Measurements on SrTiO3 (Pm-3m) find a volume of 11.91 Å³/atom (diffraction).
Task: estimate the PBEsol result for strontium titanium oxide in R3m.
Answer: mean atomic volume 12 Å³ per atom

Task: estimate the SevenNet-l3i5 (machine-learned potential) result for LaZn3Pt2 in P6/mmm.
Answer: mean atomic volume 19 Å³ per atom

Q: What does PBE give for SnSi3C2Ge2 in Pm?
A: The mean atomic volume is 17 Å³ per atom.

As measured, TlGaTe2 (I4/mcm) has a volume of 30.48 Å³/atom (diffraction).
Task: estimate the r2SCAN result for TlGaTe2 in I4/mcm.
Answer: mean atomic volume 32 Å³ per atom

Q: What does PBEsol give for Ge2ScBiSeTe4 in Cm?
A: The mean atomic volume is 29 Å³ per atom.

When CsH2PO4 (P21/m) is measured, the volume is 14.67 Å³/atom (diffraction).
Task: estimate the PBE result for monoclinic CDP in P21/m.
Answer: mean atomic volume 15 Å³ per atom

As measured, Al2Cu (I4/mcm) has a volume of 14.96 Å³/atom (diffraction).
Task: estimate the EAM (force field) result for Al2Cu in P-3m1.
Answer: mean atomic volume 14 Å³ per atom

Task: estimate the SevenNet-0 (machine-learned potential) result for MoTaV2O8 in Cm.
Answer: mean atomic volume 13 Å³ per atom

Q: What does r2SCAN give for CoNiAl2 in P21?
A: The mean atomic volume is 12 Å³ per atom.

Q: What does LDA give for TaNbMoWAs8 in Cm?
A: The mean atomic volume is 17 Å³ per atom.

Task: estimate the PBEsol result for Ca2Sn2SiGeO10 in C2.
Answer: mean atomic volume 13 Å³ per atom

Measurements on LiAg (Pm-3m) find a volume of 15.90 Å³/atom (diffraction).
Q: What does PBEsol give for LiAg in P4/mmm?
A: The mean atomic volume is 15 Å³ per atom.

In the lab, InBi (P4/nmm) shows a volume of 29.88 Å³/atom (diffraction).
Q: What does PBEsol give for indium monobismuthide in P4/nmm?
A: The mean atomic volume is 29 Å³ per atom.

Q: What does GFN1-xTB (tight binding) give for SiGe7 in P-43m?
A: The mean atomic volume is 24 Å³ per atom.

Q: What does PET-OMat-S (machine-learned potential) give for SiGe4C3 in P-43m?
A: The mean atomic volume is 14 Å³ per atom.

Q: What does MACE-MPA-0 (machine-learned potential) give for SnGeO4 in P21/c?
A: The mean atomic volume is 10 Å³ per atom.

Q: What does PBE give for HfTiZr2O8 in P1?
A: The mean atomic volume is 12 Å³ per atom.

Task: estimate the PBEsol result for CoPt3Ni2 in P4/mmm.
Answer: mean atomic volume 13 Å³ per atom

Q: What does PBE give for Cs2Au2Br3Cl3 in Fmm2?
A: The mean atomic volume is 35 Å³ per atom.

Task: estimate the PBEsol result for Mg2Cd2HgSSe4 in Pm.
Answer: mean atomic volume 27 Å³ per atom

Q: What does PET-MAD-S 1.6 (machine-learned potential) give for MgCdZn3Se5 in R3m?
A: The mean atomic volume is 25 Å³ per atom.

Q: What does MACE-MPA-0 (machine-learned potential) give for LaScTe in P4/nmm?
A: The mean atomic volume is 28 Å³ per atom.

Q: What does PBE give for Hf2SiGeO8 in Cm?
A: The mean atomic volume is 26 Å³ per atom.

Task: estimate the MACE-MPA-0 (machine-learned potential) result for Co2Ni2GeSi3 in Amm2 (remark: doubtful: it relaxed to a cell whose proportions differ from the given one's by over 8%).
Answer: mean atomic volume 12 Å³ per atom

Task: estimate the PBE result for Al2AsP in P21/m.
Answer: mean atomic volume 23 Å³ per atom

Task: estimate the r2SCAN result for LaZnO2 in P4/mmm.
Answer: mean atomic volume 14 Å³ per atom

Q: What does r²SCAN+rVV10 give for GST-124 in R3m?
A: The mean atomic volume is 31 Å³ per atom.

Q: What does vdW-DF-cx give for Ti3WCu4 in I4mm?
A: The mean atomic volume is 14 Å³ per atom.

Task: estimate the LDA result for In3Al2AsSb4 in Cm.
Answer: mean atomic volume 30 Å³ per atom

As measured, NaNbO3 (R-3) has a volume of 12.83 Å³/atom (diffraction).
Task: estimate the MACE-MPA-0 (machine-learned potential) result for ilmenite-type sodium niobium oxide.
Answer: mean atomic volume 14 Å³ per atom

Task: estimate the PET-OMAD-S (machine-learned potential) result for In5B2AlP8 in Pm.
Answer: mean atomic volume 21 Å³ per atom

Experiment gives AlSb (F-43m) a volume of 28.86 Å³/atom (diffraction).
Task: estimate the PET-OMat-S (machine-learned potential) result for AlSb in Cmcm.
Answer: mean atomic volume 25 Å³ per atom